## trigonal NbSeS (P-3m1, No. 164), P-3m1 atomic arrangement with 38% mixed pairs
r2SCAN+D3(BJ) results
enthalpy of formation: -1.10 eV/atom

## PbMg2SeTe2 (P3m1)
r2SCAN results
enthalpy of formation: -0.86 eV/atom

## rhombohedral potassium hexafluoroantimonate (R-3, No. 148)
PBEsol+SOC results
conduction-band effective mass: 0.86 m0

## orthorhombic Sb2Al3PAs4 (Imm2, No. 44)
r2SCAN results
crystallographic density Dx: 4.142 g/cc
mean nearest-neighbor separation: 2.507 Å
unit cell dimension a: 4.061 Å
lattice parameter b: 4.127 Å
c-axis lattice parameter: 31.34 Å
average Sb-site bond length (4 nearest neighbors): 2.784 Å

## rocksaline MgMoN2
PBEsol results
atomic volume: 9.6 Å³ per atom
experiment: volume 9.68 Å³/atom (298 K, diffraction)

## tetragonal iron trigallide (P42/mnm, No. 136), [100], [001] shear strain component = +2.25%
PBEsol results
conduction-band effective mass: 0.89 m0

## orthorhombic Ti4MoGeSi2 (Imm2, No. 44)
LDA results
density of states within about 0.4 eV of the Fermi energy: 0.696 states/eV per atom

## tetragonal Nb8Re (I4/mmm, No. 139)
vdW-DF3-opt2 results
computed energy band gap: 0.00 eV

## Cd3Zn3SeTe5 (P2/m)
PBEsol results
density of states within about 0.4 eV of the Fermi energy: 0.376 states/eV per atom

## SrSnZr2O6 (R3)
evGW0@r2SCAN results
computed energy band gap: 4.54 eV

## orthorhombic Y2TaAs3O (Immm, No. 71)
LDA results
remark: doubtful: it includes the strain energy of another functional's geometry
enthalpy of formation: -1.36 eV/atom

## rhombohedral PtAu (R-3m, No. 166)
LDA results
atomic volume: 15.7 Å³ per atom